Calculated properties

Ru2CoNiGe4 [#8]
functional: BEEF-vdW
density of states within about 0.2 eV of the Fermi level: 0.488 states/eV per atom

PdFe4Ni2 [P-1]
functional: MACE-MPA-0 (machine-learned potential)
elastic Debye temperature: 356.1 K

YGaAl2 [#123], neutral Al vacancy defect (Vac_Al), 32-atom supercell, referenced to the pure elements
functional: DFT (PBEsol)
defect formation energy: 1.07 eV

InGeTe3 [#148], ultrathin sheet, 2 ML
functional: r²SCAN+D3(BJ)
calculated smallest direct gap: 1.147 eV

Mo2Re2S5Te3 [#6]
functional: rVV10
volume: 21.2 Å³ per atom

Co2ZnAl3 [#123]
functional: TASK
density of states within about 0.2 eV of the Fermi level: 0.247 states/eV per atom
spin polarisation near the Fermi level: 33.90 %
largest spin moment on one atom: 0.686 μB

Sr2AlGeP (0 1 0) surface [#11], thickness t = 16.9 Å
functional: HISS
electron affinity: 2.80 eV

CaRu4Sn6 (0 0 1) surface [#121], thickness t = 14.7 Å
functional: DFT (PBEsol)
work function: 4.60 eV

tetragonal SrTiO3 [I4/mcm]
functional: r2SCAN meta-GGA
lattice constant a: 5.528 Å
lattice constant c: 7.838 Å
density: 5.088 g/cm³
mean distance to the nearest neighbour: 2.104 Å
mean distance from Ti to its 6 nearest neighbours: 1.959 Å
measured: a = 5.507, c = 7.796 Å (50 K); SrTiO3 (cubic, Pm-3m): density 5.116 g/cm³ (single crystal, 293 K)

LaSc3Al8 [#156], neutral antisite La on the Sc sublattice (La_Sc) (next to 12 Al, 3 La and 1 Sc), 36 atoms per supercell
functional: TASK
density of states within about 0.4 eV of the Fermi level: 0.467 states/eV per atom

Ga2SeS [#160], Cl replacing Se (Cl_Se), site fraction 1/7
functional: r²SCAN+D3(BJ)
substitution energy: 1.16 eV

Ni5SnSe2 [#139], ultrathin sheet, 2 ML
functional: PBEsol+DMFT
largest lasting moment of a d shell in the paramagnet: 0.106 μB
largest instantaneous moment of a d shell: 1.021 μB
mass enhancement of the quasiparticles: 1.425

Ca5Ir3S6O6 [#189]
functional: DFT (PBEsol)
calculated band gap: 0.00 eV

AuAg5Zn6 [#65], Ga replacing Zn (Ga_Zn) (next to 6 Ag and 2 Au), site fraction 1/18
functional: SG4
remark: doubtful: it includes the strain energy of another functional's geometry
substitution energy: 0.09 eV

Cs3KNiO4 [#8]
functional: DFT-LDA
remark: doubtful: it includes the strain energy of another functional's geometry
energy of formation: -1.45 eV per atom

KOsOBr4, ultrathin sheet
functional: r2SCAN meta-GGA
work function: 6.56 eV